When SrHgSn (P6₃mc) (-2% [0001] uniaxial strain) is calculated with DFT-PBEsol, the volume is 27.6 Å³/atom.
When Al5P4Sb (R3m) (+1% biaxial strain in the (0001) plane) is calculated with PET-OMAD-S (machine-learned potential), the volume is 22.2 Å³/atom.
We ran rVV10 on PF₃ (Ama2) (P = 1.5 GPa) and found that its volume is 14.9 Å³/atom.
When NaTbO₂ (I4₁/amd) (+1% equibiaxial strain in (001)) is calculated with PET-OMat-S (machine-learned potential), the volume is 14.2 Å³/atom.
When α-CdP₂ is calculated with SevenNet-0 (machine-learned potential), the volume is 24.1 Å³/atom. Experiment gives CdP2 (Pna21) a volume of 23.07 Å³/atom (diffraction).
When PbSnSe2 (R3m) is calculated with DFT-PBEsol, the volume is 27.9 Å³/atom.
When Tl4SbBi3 (P-43m) is calculated with AM05, the volume is 40.6 Å³/atom.
When Ta₃TiW₄ (Cmmm) is calculated with PET-MAD-S 1.6 (machine-learned potential), the volume is 16.7 Å³/atom.
We ran rMS-RPBEl on Mg₆GaSn (P4/mmm) and found that its volume is 22.0 Å³/atom.
When NbGa (Cmcm) (-1% equibiaxial strain in (010)) is calculated with DFT (LDA), the volume is 15.6 Å³/atom.
When In₂Al₂NP₃ (Pmm2) (+3% [010] uniaxial strain) is calculated with rVV10, the volume is 20.9 Å³/atom.
When PdPt₃Sn₄ (Pm) is calculated with rMS-RPBEl, the volume is 19.4 Å³/atom.
When rock-salt ZrN (Fm-3m) (-0.8% biaxial strain in the (111) plane) is calculated with DFT-HSE06, the volume is 11.8 Å³/atom. As measured, unstrained ZrN (Fm-3m) has a volume of 11.99 Å³/atom (diffraction).
We ran DFT-PBEsol on 15R-ZnS (+1.6% equibiaxial strain in (0001)) and found that its volume is 19.6 Å³/atom. Experiment gives unstrained ZnS (15-layer polytype, R3m) a volume of 19.85 Å³/atom (diffraction).
We ran DFT-r2SCAN on MnPtNi₂ (I4̄m2) and found that its volume is 12.7 Å³/atom.
When Pd₂Ag₂Ga (Fmmm) is calculated with DFT-PBEsol, the volume is 15.2 Å³/atom.